r2SCAN+U gives tetragonal LiMnO2 (space group No. 141) a density of 4.22 g/cm³ and an energy above competing phases of 17 meV/atom. Experimentally, LiMnO2 (orthorhombic, Pmmn) has a density of 4.2 g/cm³.

PBE predicts that ScTiGe (space group No. 129) has a net magnetic moment of 0.0 μB per atom.

PBE gives FeVO4-II a net magnetic moment of 0.0 μB per atom.

r2SCAN+U, with Eu²⁺ and U = 5 eV gives EuGa2O4 (space group C2221) a position of the lowest empty 4f level by r2SCAN+U of 13.0 eV and a position of the highest filled 4f level by r2SCAN+U of 2.4 eV.

r2SCAN predicts that Ba2CoPtO6 (space group P-3m1) (remark: the magnetic order is undecided) has a net magnetic moment of 0.1 μB per atom.

r2SCAN predicts that ZnSiO3 (space group No. 67) has a volume of 14 Å³ per atom. When ZnSiO3 (C2/c) is measured, the volume is 11.05 Å³/atom (diffraction).

r2SCAN gives K3TeF (space group Pm-3m) an electronic permittivity by r2SCAN of 3.37.

r2SCAN predicts that LiTiSi2O6 (space group C2/c) has a density of 3.23 g/cm³, an energy above competing phases of 1 meV/atom and a cohesive energy of 6.24 eV/atom.

r2SCAN gives TiPtSi (space group No. 216) a net magnetic moment of 0.0 μB per atom.

r2SCAN+U predicts that LiMn3CrO8 (space group R3m) has a formation energy of -2.0 eV per atom.

r2SCAN+U gives Sm2MnVO6 (space group No. 14) a density of 7.01 g/cm³ and an energy above competing phases of 1 meV/atom.

r2SCAN predicts that Ti2Mn3Pt5Sb5 (space group No. 44) has a volume of 20 Å³ per atom.